{"compound": "In6AsSb5", "space_group": "No. 8", "method": "DFT (PBE)", "calculated bandgap [eV]": 0.00}
{"compound": "ε-GaTe", "system": "atomically thin sheet, 2-layer", "method": "HSE06@PBE", "calculated bandgap [eV]": 1.57, "observed": "GaTe (C2/m): band gap 1.67 eV (nanostructure, 4 layers, room-temperature photoluminescence peak)"}
{"compound": "WC-type NbN(11-20) slab", "space_group": "No. 187", "system": "thickness t = 14.8 Å", "method": "DFT (PBE)", "calculated bandgap [eV]": 0.00, "observed": "bulk NbN (δ, cubic, Fm-3m): band gap 0 eV (a metal, no gap)"}
{"compound": "ScYO3(1 0 0) slab", "space_group": "No. 62", "system": "thickness t = 11.5 Å", "method": "DFT (PBE)", "calculated bandgap [eV]": 3.42, "observed": "ScYO3 (phase not stated): band gap 5.8 eV (film, co-sputtered on Ge)"}
{"compound": "GaInSe2", "space_group": "No. 164", "system": "atomically thin sheet, 1-layer", "method": "HSE06@PBE", "calculated bandgap [eV]": 2.35}
{"compound": "orthorhombic CsPbBr3", "space_group": "Pnma", "system": "(010) surface, 6.8 Å film", "method": "HSE06 hybrid DFT", "calculated bandgap [eV]": 4.38}
{"compound": "NbScO4(0 0 1) slab", "space_group": "No. 88", "system": "thickness t = 8.0 Å", "method": "r2SCAN meta-GGA", "calculated bandgap [eV]": 3.64, "observed": "bulk NbScO4 (monoclinic wolframite-type, P2/c): band gap 4.8 eV (powder, UV-vis diffuse reflectance)"}
{"compound": "beta-GaN(1 1 0) slab", "system": "thickness t = 6.4 Å", "method": "PBE0@PBE", "calculated bandgap [eV]": 3.53, "observed": "bulk GaN (zincblende, F-43m): band gap 3.23 eV (298 K)"}
{"compound": "Sn3Ge5", "space_group": "No. 146", "method": "optB86b-vdW", "calculated bandgap [eV]": 0.00}
{"compound": "Ga2InScN4", "space_group": "No. 1", "method": "SCAN", "calculated bandgap [eV]": 2.01}
{"compound": "HfO2", "space_group": "Pca21", "system": "(100) surface, 5.3 Å film", "method": "r2SCAN meta-GGA", "calculated bandgap [eV]": 4.53, "observed": "bulk HfO2 (phase not stated): band gap 5.68 eV (approximate value)"}
{"compound": "HfPtS2Se2", "space_group": "Pm", "method": "r2SCAN+D3(BJ)", "calculated bandgap [eV]": 0.81}